Calculated properties

## Zn2Cd2S3Se (space group R3m)
GGA-PBEsol results
atomic volume: 23 Å³/atom

## Ag5Mg (space group P-62m)
SevenNet-l3i5 (machine-learned potential) results
atomic volume: 18 Å³/atom

## Mo3TaW2 (space group Cmm2)
r²SCAN results
formation enthalpy: 0.0 eV atom⁻¹

## stannite-type CdCu2GeTe4
r²SCAN results
lattice constant a: 6.182 Å
unit cell dimension c: 12.00 Å
ρ: 5.958 g/cm³
mean nearest-neighbor separation: 2.614 Å
expt.: a = 6.13 Å, density 6.05 g/cm³ (tetragonal)

## Cu2GeS2Se (space group Imm2), biaxial ε_∥ = +1%, (001) plane
HISS results
atomic volume: 20 Å³/atom

## Au3Ag2 (space group C2/m), -2.4% biaxial strain in the (001) plane
GGA-PBEsol results
electronic DOS in a window of about ±0.2 eV centered on the Fermi energy: 0.279 states/eV per atom
mean in-plane stress σ_∥ (positive = tensile): -3.060 GPa

## SnSi7 (space group Pmm2), at 1 GPa
LAK results
calculated electronic band gap: 0.8 eV

## In2RhLi (space group Fm-3m)
WC results
remark: without LO-TO splitting
highest phonon wavenumber at q = 0 (without LO–TO splitting): 342 cm-1

## Pb4RuP4 (space group P1)
r²SCAN results
formation enthalpy: 0.0 eV atom⁻¹

## diphosphorus trisulfide (space group Pnma)
rVV10 results
lowest zone-center optical phonon frequency (negative if imaginary): -109.4 cm-1

## Fe3VSe4 (space group P-43m)
HSE results
remark: doubtful: it includes the strain energy of another functional's geometry
formation enthalpy: -0.6 eV atom⁻¹

## Au4ZrMg3 (space group Im-3m)
GGA-PBEsol results
electronic DOS in a window of about ±0.2 eV centered on the Fermi energy: 0.605 states/eV per atom
Hill shear modulus: 38.10 GPa
aggregate Young's modulus Y (VRH): 102.3 GPa
stiffness matrix element C11: 138.0 GPa
stiffness matrix element C12: 93.52 GPa
stiffness matrix element C44: 54.62 GPa

## Bi2Se2IBr (space group Pm), +1.6% uniaxial strain along [001]
DFT-LDA results
lowest zone-center optical phonon frequency (negative if imaginary): 40.18 cm-1

## TiZn (space group P4/nmm)
GGA-PBEsol results
ρλ figure of merit for basal-plane transport: 8.553 10⁻¹⁶ Ω m²
ρλ along the c-axis: 19.97 10⁻¹⁶ Ω m²

## AlCuHf (space group Immm)
r²SCAN results
atomic volume: 16 Å³/atom

## GaVO4 (space group P2/c), on the lattice of GaTaO4
GGA-PBEsol results
lowest zone-center optical phonon frequency (negative if imaginary): -42.41 cm-1